- Cs₃SbTe₃ (R3m): evGW0@PBEsol calculated min. direct gap 2.431 eV
- YSeI (Pmmn): DD-r2SCANH calculated min. direct gap 3.895 eV
- calcium gallium hydride (CaGaH₅) (P2₁), biaxially strained by +2% in the (001) plane: r2SCAN calculated min. direct gap 3.500 eV
- Te₂Se (P6₃mc), uniaxial strain ∥ [1-100]: +1%: DSH calculated min. direct gap 0.843 eV
- lanthanum rhodium telluride (LaRhTe) (F-43m), using the ScRhTe cell parameters: HSEsol+SOC calculated min. direct gap 1.400 eV
- wurtz-stannite Cu₂CdSiS₄, uniaxial strain ∥ [010]: -0.75%: M05-2X calculated min. direct gap 5.041 eV [measured: unstrained Cu2CdSiS4 (orthorhombic, Pmn21): band gap 2.45 eV]
- ZnSc₄As₄S (R3m): AM05 calculated min. direct gap 1.271 eV
- Hf₃Zr₂S₆Se₄ (P3m1), under 1 GPa: r2SCAN+D3(BJ) calculated min. direct gap 0.975 eV
- stibnite-type bismuth(III) sulfide, +1.2% shear, axes [010] and [100]: HSE06+D3 (remark: doubtful: the k-points may have missed a band edge, or a crossing of bands) calculated min. direct gap 2.145 eV [measured: Bi2S3 (Pnma): smallest direct gap 1.7 eV (electrodeposited film)]
- lanthanum titanium bismuth oxide (LaTiBiO₆) (P312): HSE06 calculated min. direct gap 3.541 eV
- rhombohedral double perovskite Ba₂BiSbO₆, biaxially strained by +1% in the (0001) plane: HSE06 calculated min. direct gap 3.926 eV
- intermetallic SrHfIrAl (F-43m): LDA calculated min. direct gap 1.143 eV
- Cu₂ZnCdV₂O₈ (C2/m), biaxially strained by +4.5% in the (001) plane: HSE06 calculated min. direct gap 2.847 eV
- titanium(IV) nitride (Ti₃N₄) (Pnma): r2SCAN calculated min. direct gap 0.373 eV
- GaMoO₄F (P4/nmm), under 12 GPa: GW (G0W0 from HSE06) calculated min. direct gap 6.156 eV
- CsRbAu₂Te₂Se₄ (C2), uniaxial strain ∥ [100]: +0.5%: HSE06 calculated min. direct gap 2.014 eV
- Na2InAsI6 (R3): r2SCAN calculated min. direct gap 0.996 eV
- cesium lithium sulfide (CsLiS) (P-6m2): DD-PBE0 calculated min. direct gap 3.953 eV
- calcium titanate-type magnesium aluminum oxide, ε = +2.25% along [100], all other strain components zero: HSE06 calculated min. direct gap 6.941 eV
- Ag₂HgGeS₄ (I-42m), -3% biaxial (001) strain at constant perpendicular cell length: DSH calculated min. direct gap 1.755 eV
- Sr₄Sb₂O (I4mm), uniaxial strain ∥ [001]: -1%: WC calculated min. direct gap 1.004 eV
- Bi3S3O2 (I4/mmm): HSE06+D3(BJ) calculated min. direct gap 0.764 eV
- Sn₄TiS₄Se₆ (P3m1): MGGAC calculated min. direct gap 0.860 eV
- Sc₄SiO₈ (C2/m): HSE06 calculated min. direct gap 5.427 eV
- LuAP (LuAlO₃) (Imma): rev-vdW-DF2 calculated min. direct gap 4.465 eV
- lithium indium oxide (Li₅InO₄) (P2/m): mBEEF calculated min. direct gap 4.291 eV
- Cu₂SiO₃ (Cmc2₁), +1.6% biaxial (100) strain at constant perpendicular cell length: CAM-B3LYP calculated min. direct gap 5.923 eV
- alpha-PbO (P4/nmm): GW (G0W0 from r2SCAN) calculated min. direct gap 2.590 eV [measured: smallest direct gap 2.84 eV (300 K, optical absorption)]
- GaAl₃As₂Sb₂ (P3m1), +1.12% shear, axes [0001] and [11-20]: HSE06 calculated min. direct gap 0.418 eV, E(ε) − E(0) 0.313 meV/atom, shear stress σ_s 0.344 GPa
- strontium calcium telluride (SrCaTe₂) (R-3m): B3LYP calculated min. direct gap 3.850 eV
- alpha-GeTe (R3m), at 2 GPa: PBE0 calculated min. direct gap 1.451 eV
- CuAg₂C₃N₃S₃ (Cm), biaxially strained by +1.2% in the (001) plane: r2SCAN+D3(BJ)-ATM calculated min. direct gap 2.645 eV